Computed values

[optB86b-vdW] α-SnO (P4/nmm): formation energy from the elements = -1.41 eV per atom; vs experiment: formation enthalpy = -67.7 kcal/mol (291 K)
[PBE+D3] NdPO4 (P21/c): formation energy from the elements = -3.04 eV per atom; vs experiment: formation enthalpy = -1965 kJ/mol (monazite, powder, 298.15 K, high temperature drop solution calorimetry)
[revTPSS] β-K3AlF6 (I4/m, tetragonal): volume = 15.7 Å³ per atom
[RPBE] rock-salt AgCl: total (electronic + ionic) dielectric constant = 26.8; vs experiment: static permittivity = 11.1
[BEEF-vdW] Li2GeO3 (Cmc21, orthorhombic): effective isotropic shear modulus μ = 44.0 GPa, E_iso = 109 GPa, isotropic Poisson's ratio = 0.240, single-crystal elastic constant C11 = 130 GPa, single-crystal elastic constant C12 = 41.4 GPa, single-crystal elastic constant C13 = 41.7 GPa
[rev-vdW-DF2] α-BeSO4: formation energy from the elements = -1.91 eV per atom; vs experiment: formation enthalpy = -1205.2 kJ/mol (alpha)
[PBE0] cubic RbBH4 (F-43m, cubic): bulk elastic modulus = 13 GPa; vs experiment: RbBH4 (Fm-3m): bulk modulus = 14.5 GPa
[r2SCAN+rVV10] inverse spinel NiFe2O4 (Imma) (remark: the highest polar mode's): TO(Γ) frequency = 672 cm^-1
[SCAN] Pt: volume = 15.0 Å³ per atom; vs experiment: volume = 15.09 Å³/atom (diffraction)
[r2SCAN0] Bi2Ga4O9 (Pbam, orthorhombic): effective isotropic shear modulus μ = 63.1 GPa, E_iso = 160 GPa, isotropic Poisson's ratio = 0.265, single-crystal elastic constant C11 = 160 GPa, single-crystal elastic constant C12 = 83.8 GPa, single-crystal elastic constant C13 = 65.9 GPa
[revTPSS] C54-TiSi2: single-crystal elastic constant C33 = 438 GPa, single-crystal elastic constant C44 = 73.6 GPa, single-crystal elastic constant C66 = 128 GPa
[rev-vdW-DF2] C14 ScFe2 (P63/mmc, hexagonal): formation energy from the elements = -0.29 eV per atom
[r2SCAN with independent particles and HSE06's gap] rutile MgF2 (P42/mnm), on the r2SCAN structure: high-frequency relative permittivity = 1.89; vs experiment: electronic permittivity = 1.9 (rutile)
[HSEsol] wurtzite CdSe (P63mc) (remark: the highest of several in any direction): ωLO(Γ) = 210 cm^-1; vs experiment: zone-centre LO phonon = 213 cm⁻¹ (wurtzite, A1, Raman)
[HSEsol] Sc2Co (I4/mcm, tetragonal): spin contribution to the Sc magnetic moment = 0.00 μB, spin contribution to the Co magnetic moment = 1.46 μB
[BLYP] Mg3Cd (P63/mmc, hexagonal): formation energy from the elements = -0.08 eV per atom; vs experiment: formation enthalpy = -22.6 kJ/mol for Mg3Cd (298 K)